First-principles data

When In3Al2BSb6 [P3m1] is calculated with MACE-MPA-0 (machine-learned potential), the formation energy is 0.07 eV per atom. We ran HSE06+D3 on C4Br4S3 [P-1, triclinic] (remark: doubtful) and found that its hole mass (harmonic mean over directions) is 3.313 m_e. In the lab, LiO3 (Imm2) shows a = 3.053, b = 4.931, c = 5.197 Å (diffraction, on the paper's own axes). We ran r2SCAN on LiO3 [Imm2, orthorhombic] and found that its lattice constant a is 2.723 Å, its lattice constant b is 4.982 Å, its lattice constant c is 5.449 Å, its density is 2.468 g/cm³, its mean distance to the nearest neighbour is 1.538 Å and its shortest distance from Li to its first shell of neighbours is 2.097 Å. When MgBeZn4S6 [Cm, monoclinic] is calculated with r2SCAN, the electron effective mass is 0.25 electron masses. When La2CoSn [Pnma, orthorhombic] is calculated with AM05, the density of states within about 0.4 eV of the Fermi level is 1.049 states/eV per atom, the spin polarisation near the Fermi level is -10.18 % and the largest spin moment on one atom is 0.526 μB. When HfNi3Si4 [Pm, monoclinic] is calculated with MS2, the density of states within about 0.2 eV of the Fermi level is 0.387 states/eV per atom. We ran LAK on Fe2TeSeS2 [Pm] (remark: doubtful: it includes the strain energy of another functional's geometry) and found that its formation energy is 0.00 eV per atom. We ran SOGGA on Ca3Ni8Cd [R3m, rhombohedral] (5 GPa) and found that its calculated band gap is 0.00 eV. When ordered Cd0.8Zn0.2S [I-4m2, tetragonal] is calculated with BEEF-vdW, the calculated band gap is 1.19 eV. We ran HSE06 on AuSbSe [C2/m] (at 2 GPa) and found that its calculated band gap is 0.00 eV. When C5H7N11O6 [P-1, triclinic] (2 GPa) is calculated with vdW-DF-cx (remark: doubtful), the electron effective mass is 5.83 electron masses. When Co2PdCu2 [C2/m, monoclinic] (spiral order, spins rotating in 120° steps) is calculated with PBEsol, the largest spin moment on one atom is 1.395 μB. We ran r2SCAN on RuCu4Al2 [I4mm, tetragonal] and found that its formation energy is 0.08 eV per atom. When SnTe2 [P6_3mc, hexagonal] (-3% biaxial strain parallel to (0001)) is calculated with r²SCAN+rVV10, the density of states within about 0.2 eV of the Fermi level is 0.347 states/eV per atom and the mean in-plane stress, positive in tension is -2.068 GPa. We ran MACE-MPA-0 (machine-learned potential) on NiAlSn [F-43m, cubic] and found that its volume is 17.5 Å³ per atom. When Na2AlH5 [P4/mmm, tetragonal] is calculated with r2SCAN, the volume is 12.1 Å³ per atom. When gamma′-Ni3Al [Pm-3m, cubic] is calculated with PET-OMat-S (machine-learned potential), the volume is 11.2 Å³ per atom. When CClF3 [Cmc2_1, orthorhombic] is calculated with HSE12, the calculated band gap is 9.19 eV. When Na2Sn2O5 [C2/m, monoclinic] is calculated with mBJ (remark: doubtful), the hole mass (harmonic mean over directions) is 4.687 m_e. We ran PBEsol on Ta6ON5 [I4/mmm, tetragonal] and found that its density of states within about 0.4 eV of the Fermi level is 0.561 states/eV per atom. We ran r²SCAN+D3(BJ) on TaPCl [Cm] (-1% biaxial strain in the (001) plane) and found that its longest distance from Ta to its first shell of neighbours is 2.649 Å and its strain normal to the (001) plane is 1.110 %. In the lab, LaAlO3 (R-3c) shows a C13 of 93 GPa (Brillouin scattering and ultrasound), a C33 of 411 GPa (Brillouin scattering and ultrasound) and a C44 of 121 GPa (Brillouin scattering and ultrasound). We ran PBEsol on rhombohedral LaAlO3 and found that its shear modulus (Hill average) is 48.37 GPa, its Young's modulus (Hill average) is 134.1 GPa, its elastic constant C13 is 96.95 GPa, its elastic constant C33 is 405.7 GPa and its elastic constant C44 is 97.24 GPa. When Zr2Rh4NiIr [Cmmm] is calculated with MACE-MPA-0 (machine-learned potential) (remark: without LO-TO splitting), the highest zone-center phonon is 207 cm⁻¹. We ran SevenNet-l3i5 (machine-learned potential) on Pt3Cu5 [P4mm, tetragonal] and found that its lowest optical phonon at the zone centre (negative if imaginary) is 89.77 cm⁻¹.